Computed values

Sr₂ZrPbO₆ (space group P4/mmm); GGA-PBE; ΔH_f -2.44 eV/atom
ordered W₀.₅Mo₀.₅Se₂ (space group P6̄m2), +2.4% biaxial strain in the (0001) plane; WC; theoretical band gap 0.68 eV [experiment: W0.5Mo0.5Se2 (monolayer, P63/mmc): optical gap = 1.63 eV (monolayer, 12 K, photoluminescence)]